## potassium hexafluorostannate (space group Fm-3m, cubic)
DFT (PBEsol) results
volume: 16.9 Å³ per atom

## Pd₃Ni₃Ag₂AuSn₆ (space group R3, rhombohedral)
PET-OMAD-S (machine-learned potential) results
volume: 17.7 Å³ per atom

## C10Br22 (space group P-1)
rVV10 results
remark: doubtful: the cells may differ in a second way, such as a distortion that only some of them made, so their differences needn't come from the stated change
volume: 24.5 Å³ per atom

## YTiNO₂ (space group I2₁2₁2₁, orthorhombic)
MACE-MPA-0 (machine-learned potential) results
volume: 11.9 Å³ per atom

## In4AlP3SbAs (space group P1)
DFT (r2SCAN) results
volume: 26.8 Å³ per atom

## C₂N₂Se₃ (space group Pnma, orthorhombic)
DFT (LDA) results
volume: 19.1 Å³ per atom
observed: volume = 21.32 Å³/atom (125 K, diffraction)

## Ba₂SbBr (space group R-3m, rhombohedral)
hybrid DFT (HSE06) results
remark: doubtful: two programs disagree under PBEsol
volume: 42.9 Å³ per atom

## CaAgS₂ (space group P4/mmm, tetragonal)
SevenNet-l3i5 (machine-learned potential) results
volume: 21.1 Å³ per atom

## Sr4Zn (space group I4/mmm), +1.2% biaxial strain in the (100) plane
DFT (r2SCAN) results
volume: 45.6 Å³ per atom

## Al₇As₄Sb₃ (space group R3, rhombohedral)
hybrid DFT (HSE06) results
volume: 25.4 Å³ per atom

## rock-salt yttrium monoselenide (space group Fm-3m, cubic), at p = 1.5 GPa
DFT (r2SCAN) results
volume: 23.5 Å³ per atom
observed: YSe (Fm-3m) at ambient pressure: volume = 23.19 Å³/atom (diffraction)

## YSc₂InC (space group P4/mmm, tetragonal)
r²SCAN-L results
volume: 20.4 Å³ per atom

## RuGe (space group P6/mmm, hexagonal)
hybrid DFT (HSE06) results
volume: 16.3 Å³ per atom

## silica (space group P2₁, monoclinic)
DFT (LDA) results
volume: 12.8 Å³ per atom
observed: SiO2 (P3221): volume = 12.58 Å³/atom (298 K, diffraction)

## TaSiCSn (space group Pmm2, orthorhombic)
DFT (PBEsol) results
volume: 17.0 Å³ per atom

## La4Ir3Si (space group Pmm2), at 3 GPa
DFT (PBEsol) results
volume: 23.0 Å³ per atom

## Ge3Cl8 (space group F-43c), at 4 GPa
HSE06+D3(BJ) results
volume: 23.9 Å³ per atom

## barium metatantalate (space group C2/m, monoclinic)
MACE-MPA-0 (machine-learned potential) results
volume: 16.1 Å³ per atom

## VHf₄S₄Se₆ (space group P3m1, trigonal)
rev-vdW-DF2 results
volume: 22.6 Å³ per atom

## MnFe₅Al₄ (space group P4/mmm, tetragonal)
MACE-MPA-0 (machine-learned potential) results
volume: 11.5 Å³ per atom

## Sr₂Ag₂CoO₂Se₂ (space group I4/mmm, tetragonal)
SevenNet-l3i5 (machine-learned potential) results
volume: 18.7 Å³ per atom

## Be₅Fe (space group F-43m, cubic)
PET-OMat-S (machine-learned potential) results
volume: 8.3 Å³ per atom

## Ba₃ZnAs₂O (space group P4/mmm, tetragonal)
PET-MAD-S 1.6 (machine-learned potential) results
volume: 33.1 Å³ per atom

## Sc₆MgZnO₂ (space group Fm-3m, cubic)
hybrid DFT (HSE06) results
volume: 17.2 Å³ per atom